| crystal | space group | system | experiment | theory | remark | average volume per atom [Å³ per atom] |
|---|---|---|---|---|---|---|
| AuC6F5 | Cmcm | - | - | PET-MAD-S 1.6+D3(BJ) (machine-learned potential) | - | 13.1 |
| Hf4MoIr3 | I4/mmm | - | - | PET-OMat-S (machine-learned potential) | - | 17.6 |
| Co3Pd2 | R-3m | spins alternating (11-20) planes | - | r2SCAN | - | 13.1 |
| ReO3-type WO3 | - | - | WO3 (P21/c): volume = 13.22 Å³/atom (diffraction) | HSE06 | - | 13.6 |
| ZrZnPbAl | Pmmm | - | - | LDA | - | 18.6 |
| Zr4PdNi | I422 | - | - | mBEEF | - | 19.0 |
| CaBeSbH | P3m1 | - | - | HSE06 | - | 17.3 |
| SnS2 | R-3m | - | - | r2SCAN+D3(BJ) | - | 23.0 |
| Cd5ZnS3Te3 | Cm | - | - | PBEsol | - | 27.8 |
| MgHg2S3 | Imm2 | - | - | PBEsol | doubtful: it relaxed to a cell whose proportions differ from the given one's by over 8% | 24.3 |
| MoIr2Co | Ama2 | +3% uniaxial strain along [100] | - | PBEsol | - | 13.5 |
| Pd2AuIn4 | C2/m | - | - | vdW-DF3-opt1 | - | 21.4 |
| BaCo2Ge | P6_3/mmc | at 6 GPa | - | SevenNet-l3i5 (machine-learned potential) | - | 19.4 |
| K2AgAuS2 | Pmmn | - | - | PET-OMat-S (machine-learned potential) | - | 26.0 |
| α-TeVO4 | - | - | volume = 13.41 Å³/atom (diffraction) | PET-OMat-S+D3(BJ) (machine-learned potential) | - | 12.7 |
| Mo4AlGeC2 | P-6m2 | -2.4% biaxial strain in the (10-10) plane | - | HSEsol | - | 12.5 |
| Ta7Ru | Im-3m | - | - | PBEsol | - | 17.0 |
| In4SiO8 | C2/m | at 4 GPa | - | PET-OMAD-S (machine-learned potential) | - | 12.3 |
| Zr2FeCoNi2GaAl | Pmm2 | - | - | r2SCAN | - | 14.1 |
| Cs4Ag2AsSb | Amm2 | - | - | PBEsol | - | 37.8 |
| delta-VPO5 | - | - | VPO5 (Pnma): volume = 11.87 Å³/atom (diffraction) | r2SCAN | - | 12.8 |
| BaRa2Sc3Si3H3 | R3 | - | - | PET-MAD-S 1.6 (machine-learned potential) | - | 25.7 |
| V2Pt3Zn | P4/mmm | +0.8% biaxial strain in the (110) plane | - | PET-OMat-S (machine-learned potential) | - | 14.5 |
| Cr2Ir | Cmcm | - | - | MACE-MPA-0 (machine-learned potential) | - | 12.9 |
| Zr2TiCo3Cu6 | Fmmm | +0.8% biaxial strain in the (001) plane | - | HSE06 | - | 13.1 |
| WFeCo6 | P4/mmm | - | - | MACE-MPA-0 (machine-learned potential) | not the ground state | 11.5 |
| Mn | P63/mmc | at 15 GPa | Mn (I-43m) at ambient pressure: volume = 12.21 Å³/atom (298 K, diffraction) | MEAM (force field) | - | 11.4 |
| CrFe3 | P4/mmm | - | - | PBEsol | - | 10.9 |
| HfNiSi3 | P2/m | +0.8% biaxial strain in the (100) plane | - | HSE06 | - | 14.8 |
| NbZr3SnO10 | R3m | - | - | MACE-MPA-0 (machine-learned potential) | - | 11.6 |
| Ag2In2GaSn3 | C222 | -1% biaxial strain in the (100) plane | - | HSEsol | doubtful: it relaxed to a cell whose proportions differ from the given one's by over 8% | 22.4 |
| LiAu2 | Fd-3m | - | - | SevenNet-0 (machine-learned potential) | - | 19.8 |